Computed values

Calculations on WSSe (P3̄m1, No. 164) (0% unlike-species pairs, P3̄m1 ordering) with GGA-PBE (remark: doubtful: it includes the strain energy of another functional's geometry) yield an enthalpy of formation of -0.7 eV per atom.
With PET-OMat-S (machine-learned potential), we obtain for TaMo2Cu2Al6 (Cm) (+1.6% biaxial strain in the (001) plane, other dimensions held) a total energy per atom referenced to zero strain of 6.869 meV per atom and an average in-plane stress (tensile positive) of 4.426 GPa.
Calculations on antiperovskite Cu₃PdN ((110)-plane biaxial strain: +1.5%) with GGA-PBE yield a mean density of states in a window of roughly ±0.2 eV centred on EF of 0.113 states/eV per atom, a total energy per atom referenced to zero strain of 3.626 meV per atom and an average in-plane stress (tensile positive) of 3.362 GPa.
Calculations on alpha-cristobalite silicon dioxide (P4₁2₁2, No. 92) with RPBE yield a computed Eg (direct) of 5.803 eV. In the lab, SiO2 (P42/mnm) shows an optical gap of 8.75 eV (single crystal, 290 K, optical absorption threshold).
With GGA-PBEsol, we obtain for ordered Ga₀.₅Al₀.₅Bi (P4̄m2, No. 115) (remark: without LO-TO splitting) a top zone-centre optical mode of 290 cm⁻¹.
Calculations on Co₃Pd₂Ni₂ (R3m, No. 160) with GGA-PBEsol yield a magnetic moment per atom of 1.0 Bohr magnetons per atom.
With GGA-PBE, we obtain for LaGdCuO4 (I4mm) (+1.5% biaxial strain in the (001) plane) a lattice parameter a of 4.023 Å, a cell parameter along the c axis of 12.22 Å, a density of 7.113 g/cc, an avg. NN distance rNN of 2.195 Å, a minimum first-shell distance around Cu of 2.012 Å and a distance from Cu to its farthest first-shell neighbor of 2.012 Å.
Calculations on AuTe2I (Pmma) (+1% uniaxial strain along [001]) with PET-MAD-S 1.6 (machine-learned potential) yield an average volume per atom of 32 Å3/atom. As measured, unstrained AuTe2I (Pmma) has a volume of 30.24 Å³/atom (diffraction).